Calculated properties

At the DFT-r2SCAN level, a Sc dopant on a Nb site in NbSi2Ta2 (No. 127) (1 in 6) shows a lattice parameter a of 6.726 Å, a cell parameter along the c axis of 3.494 Å, an average bond length at the dopant site (4 nearest neighbors) of 2.656 Å and an atomic volume change ΔΩ/Ω0 of 0.426 %.

According to HSE06+D3, Cl2HLa (No. 160) has a lattice parameter a of 4.029 Å, a cell parameter along the c axis of 19.75 Å, a density ρ of 3.782 g cm⁻³, a mean nearest-neighbour distance of 2.623 Å and an average layer spacing d_avg of 6.583 Å.

According to DFT-r2SCAN, a Ru dopant on a Zn site in kesterite-type Cu2GeS4Zn (1 in 4) has a lattice parameter a of 5.289 Å, a cell parameter along the c axis of 10.59 Å, an average bond length at the dopant site (4 nearest neighbors) of 2.307 Å and an atomic volume change ΔΩ/Ω0 of -0.060 %.

According to DFT-PBEsol, Al5FeMn4 (No. 123) has a lattice parameter a of 2.792 Å, a cell parameter along the c axis of 15.90 Å, a density ρ of 5.497 g cm⁻³, a mean nearest-neighbour distance of 2.519 Å and a minimum distance between any two atoms of 2.422 Å.

According to DFT-r2SCAN, a S dopant on a P site (site 5 of 5) in AlB2Ga2P5 (No. 8) (10% S) has a lattice parameter a of 11.91 Å, a cell length b of 3.695 Å, a cell parameter along the c axis of 8.776 Å, an average bond length at the dopant site (3 nearest neighbors) of 2.112 Å and an atomic volume change ΔΩ/Ω0 of 1.940 %.

At the DFT-r2SCAN level, CdSeTeZn (No. 1) shows a lattice parameter a of 4.310 Å, a cell length b of 8.296 Å and a cell parameter along the c axis of 13.50 Å.

According to DFT-r2SCAN, a Br dopant on a S site (site 3 of 3) in hexagonal Ga2S3 (1 in 18) has a lattice parameter a of 6.521 Å, a cell parameter along the c axis of 18.19 Å, an average bond length at the dopant site (2 nearest neighbors) of 2.511 Å and an atomic volume change ΔΩ/Ω0 of 2.182 %.

According to r2SCAN+D3(BJ), a Te dopant on a Se site (3-fold site) in Se5Ti (No. 63) (3.33% Te) has a lattice parameter a of 3.572 Å, a cell length b of 13.49 Å, a cell parameter along the c axis of 12.17 Å, an average bond length at the dopant site (3 nearest neighbors) of 2.710 Å and an atomic volume change ΔΩ/Ω0 of 1.072 %.

At the DFT-r2SCAN level, CuIn3Ir2Mg3 (No. 189) shows a lattice parameter a of 7.623 Å and a cell parameter along the c axis of 3.165 Å.

At the DFT-HSE06 level, a Sn dopant on a Bi site in BiNaO6Zr2 (No. 146) (1 in 4) shows a lattice parameter a of 5.697 Å, a cell parameter along the c axis of 14.40 Å, an average bond length at the dopant site (6 nearest neighbors) of 2.269 Å and an atomic volume change ΔΩ/Ω0 of -1.083 %.

According to DFT-r2SCAN, AlAsIn5N5 (No. 1) has a lattice parameter a of 3.535 Å, a cell length b of 6.248 Å and a cell parameter along the c axis of 9.569 Å.

At the DFT-r2SCAN level, Cu2HfIn (No. 225) shows a lattice parameter a of 6.349 Å, a density ρ of 10.91 g cm⁻³, a mean nearest-neighbour distance of 2.749 Å and a minimum distance between any two atoms of 2.749 Å. Experimentally, Cu2HfIn (Fm-3m) has a = 6.351 Å (single crystal, single-crystal X-ray diffraction).

At the DFT-r2SCAN level, a Ge dopant on an Al site (site 2 of 2) in Al2GaInP4 (No. 82) (1 in 10) shows a lattice parameter a of 5.593 Å, a cell parameter along the c axis of 11.12 Å, an average bond length at the dopant site (4 nearest neighbors) of 2.429 Å and an atomic volume change ΔΩ/Ω0 of 0.467 %.

According to DFT-r2SCAN, Cd2MgO5Zn2 (No. 8) has a lattice parameter a of 11.11 Å, a cell length b of 3.337 Å and a cell parameter along the c axis of 8.291 Å.

At the DFT-r2SCAN level, MgPb2S2Se (I4/mmm) shows a lattice parameter a of 4.137 Å and a cell parameter along the c axis of 17.47 Å.

According to DFT-r2SCAN, GeSiSn2 (No. 8) has a lattice parameter a of 22.17 Å, a cell length b of 4.279 Å and a cell parameter along the c axis of 7.052 Å.

According to DFT-PBEsol, Ge4S2SeTe (No. 6) has a lattice parameter a of 4.040 Å, a cell length b of 3.909 Å, a cell parameter along the c axis of 11.30 Å, a density ρ of 5.224 g cm⁻³, a mean nearest-neighbour distance of 2.549 Å and a mean interatomic distance between tellurium and its 6 nearest neighbouring atoms of 2.871 Å.

According to DFT-PBEsol, a F dopant on an O site (next to 2 Ge) in GdGe2MnO7 (No. 67) (1 in 28) has a lattice parameter a of 7.953 Å, a cell length b of 13.24 Å, a cell parameter along the c axis of 4.829 Å, an average bond length at the dopant site (2 nearest neighbors) of 2.016 Å and an atomic volume change ΔΩ/Ω0 of 1.865 %.

According to DFT-PBEsol, CoCu2Ni3 (No. 31) has a lattice parameter a of 2.460 Å, a cell length b of 4.290 Å, a cell parameter along the c axis of 12.16 Å, a density ρ of 9.370 g cm⁻³, a mean nearest-neighbour distance of 2.435 Å and a minimum distance between any two atoms of 2.415 Å.

According to DFT-r2SCAN, a sheet of Hf2NbTe6 has a lattice parameter a of 3.891 Å, a cell length b of 20.26 Å and a vertical distance between the top and bottom atoms of 3.562 Å.

According to DFT-r2SCAN, CCoLa2Pd (No. 123) has a lattice parameter a of 5.318 Å and a cell parameter along the c axis of 3.597 Å.

At the DFT-r2SCAN level, Zr on a lattice site in bcc Au (1 in 32) shows a lattice parameter a of 3.286 Å, an average bond length at the dopant site (8 nearest neighbors) of 2.869 Å and an atomic volume change ΔΩ/Ω0 of 0.670 %.

At the r2SCAN+D3(BJ) level, Nb2S5Se3W2 (No. 6) shows a lattice parameter a of 5.727 Å, a cell length b of 3.301 Å and a cell parameter along the c axis of 12.48 Å.

At the DFT-r2SCAN level, C5Hf4V (No. 166) shows a lattice parameter a of 3.223 Å and a cell parameter along the c axis of 39.21 Å.